According to DFT-r2SCAN, the point defect In_Pb in tetragonal TiPbO3 (In doping level: 25%) has a lattice constant a of 3.837 Å, a lattice constant c of 4.470 Å, a mean distance from the doped site to its 8 nearest neighbours of 2.589 Å and a change in volume per atom of 0.891 %. According to DFT-PBEsol, tetragonal SnTiSrBaO6 (#82) has a lattice constant a of 5.665 Å, a lattice constant c of 8.055 Å, a density of 6.263 g/cm³, a mean distance to the nearest neighbour of 2.123 Å and a shortest distance between two atoms of 1.961 Å. At the DFT-PBE level, tetragonal Li6SiWS8 (#111) shows a lattice constant a of 6.055 Å and a lattice constant c of 11.93 Å. At the DFT-PBE level, tetragonal SnSiO4 (#113) shows a lattice constant a of 4.525 Å, a lattice constant c of 5.975 Å, a density of 5.722 g/cm³, a mean distance to the nearest neighbour of 1.847 Å and a shortest distance between two atoms of 1.807 Å. According to DFT-r2SCAN, MgCo2O4 (Fd-3m) has a lattice constant a of 8.081 Å. Experimentally, MgCo2O4 (Fd-3m) has a = 8.123 Å (spinel). According to DFT (LDA), rhombohedral In2S3 (#167) has a lattice constant a of 6.510 Å, a lattice constant c of 17.42 Å, a density of 5.078 g/cm³, a mean distance to the nearest neighbour of 2.531 Å and a shortest distance between two atoms of 2.531 Å. Experimentally, it has a = 6.561, c = 17.57 Å (diffraction). Experimentally, In2S3 (β, I41/amd) has a density of 4.61 g/cm³. At the DFT-PBE level, Cd2SeTe (P3m1) shows a lattice constant a of 4.535 Å, a lattice constant c of 7.424 Å, a density of 5.416 g/cm³, a mean distance to the nearest neighbour of 2.734 Å and a shortest distance between two atoms of 2.686 Å. At the DFT-PBE level, Mg4Zn2O5Cl (P3m1) (far pair) shows a lattice constant a of 6.352 Å, a lattice constant c of 7.997 Å and a shortest distance between the two Cl atoms of 4.815 Å.